Simulation summary

crystal; space group; system; method; remark; result; lab value
LaTiGe2; Cmcm; (001) surface, 4.1 Å film; SevenNet-l3i5 (machine-learned potential); -; surface energy 1.07 J m⁻²; -
SiGe5N8; R-3m, #166; -; PET-OMat-S+D3(BJ) (machine-learned potential); -; "polycrystalline longitudinal elastic wave velocity v_l 8.779 km/s; isotropic aggregate V_S 5.489 km/s; Debye temperature (elastic) 844.1 K"; -
NbWGe2Si2; Cm; (010) surface, 8.2 Å film; r2SCAN+rVV10; -; D(E) averaged from about 0.2 eV below to about 0.2 eV above E_F 0.559 states/eV per atom; -
Ge2Si; Imma, #74; (100) surface plane, H-terminated 5.9 Å slab; r²SCAN; -; excess energy per unit surface area vs. the bulk and free H2 molecules 0.264 J m⁻²; -
ferroelectric lithium metatantalate; R3c, #161; -; LDA; -; maximum zone-centre vibrational frequency of the computational cell 920.5 cm⁻¹; -
NiFe; C2/m, #12; -; LDA; -; calculated E_gap 0.00 eV; -
ScAuGe; P63mc, #186; -; MACE-MPA-0 (machine-learned potential); -; volume 18.9 Å³/atom; volume 18.34 Å³/atom (diffraction)
lithium iron arsenide; P4/nmm, #129; neutral lithium monovacancy, 24-atom supercell, referenced to the pure elements; SCAN; doubtful: it includes the strain energy of another functional's geometry; formation enthalpy 0.91 eV; -